Simulation summary

KTlGa2Br8 (R-3) by r2SCAN+SOC => r2SCAN Eg w/ SOC 4.05 eV
NaTlZnF6 (P-31c) by r2SCAN+SOC => r2SCAN Eg w/ SOC 3.29 eV
Rb2SrCaAs2 (P-4m2) by r2SCAN+SOC => r2SCAN Eg w/ SOC 1.59 eV
Cs2MgPo2 (Ibam) by r2SCAN+SOC => r2SCAN Eg w/ SOC 1.74 eV
LiLaHf2N4 (Cmcm) by r2SCAN+SOC => r2SCAN Eg w/ SOC 0.39 eV
niobium titanium phosphate (TiNb(PO4)3) (R3c) by r2SCAN+SOC => r2SCAN Eg w/ SOC 3.35 eV
ordered CdTe0.8Se0.2 (P3m1) by r2SCAN+SOC => r2SCAN Eg w/ SOC 0.56 eV; vs expt.: CdTe0.8Se0.2 (alloy, F-43m): band gap 1.43 eV (photoluminescence)
Mg2PSe (Cm) by r2SCAN+SOC => r2SCAN Eg w/ SOC 1.53 eV
C11H8BrN3O (P-1) by r2SCAN+SOC => r2SCAN Eg w/ SOC 2.63 eV
Cs2NaSc3F12 (R-3m) by r2SCAN+SOC => r2SCAN Eg w/ SOC 7.04 eV
lithium strontium phosphate (LiSrPO4) (P61) by r2SCAN+SOC => r2SCAN Eg w/ SOC 5.92 eV
Rb3Na2Cl3F2 (I4/mmm) by r2SCAN+SOC => r2SCAN Eg w/ SOC 5.47 eV
SrCuTeF (P4/nmm) by r2SCAN+SOC => r2SCAN Eg w/ SOC 1.69 eV
Ba2BiSbO6 (R-3) by r2SCAN+SOC => r2SCAN Eg w/ SOC 2.07 eV
Li2H4TeO6 (C2/c) by r2SCAN+SOC => r2SCAN Eg w/ SOC 3.90 eV
Li4Y3BiS8 (R-3m) by r2SCAN+SOC => r2SCAN Eg w/ SOC 2.15 eV
C14H11NO4 (C2/c) by r2SCAN+SOC => r2SCAN Eg w/ SOC 2.24 eV
vanadium pentoxide (V2O5) (Fdd2) by r2SCAN+SOC => r2SCAN Eg w/ SOC 3.19 eV; vs expt.: V2O5 (Pmmn): band gap 2.35 eV
K2UB2O7 (C2/c) by r2SCAN+SOC => r2SCAN Eg w/ SOC 2.33 eV
silver sulfite (Ag2SO3) (P21/c) by r2SCAN+SOC => r2SCAN Eg w/ SOC 2.52 eV; vs expt.: optical gap 3.31 eV (powder, UV-vis diffuse reflectance)
Cs2CeSe2Cl2 (I4/mmm) by r2SCAN+SOC => r2SCAN Eg w/ SOC 0.25 eV
C12H26N8O10Pt (P-1) by r2SCAN+SOC => r2SCAN Eg w/ SOC 3.10 eV
C12H16S2 (Pc) by r2SCAN+SOC => r2SCAN Eg w/ SOC 3.70 eV
Bi3AsS3 (P21/m) by r2SCAN+SOC => r2SCAN Eg w/ SOC 0.00 eV